Formula & Symmetry & Method & Result & measured \\
\hline
β-Ga2Se3 & Cc & vdW-DF2 & lattice constant a 6.983 Å; lattice parameter b 12.250 Å; c lattice constant 6.970 Å; interaxial angle β 108.77 deg & a = 6.66 Å (diffraction structure determination, on the paper's own axes) \\
orthorhombic indium orthovanadate & - & revTPSS & lattice constant a 5.771 Å; lattice parameter b 8.595 Å; c lattice constant 6.680 Å & a = 5.758, b = 8.53, c = 6.587 Å (powder X-ray diffraction, on the paper's own axes) \\
chalcopyrite CuSe$_{2}$Tl & - & PBE0 & lattice constant a 5.880 Å; c lattice constant 11.885 Å & a = 5.844, c = 11.65 Å (chalcopyrite, L.T., 298 K) \\
α-niobium subcarbide & Pnma & HSE06 hybrid DFT & lattice constant a 10.907 Å; lattice parameter b 3.072 Å; c lattice constant 4.957 Å & - \\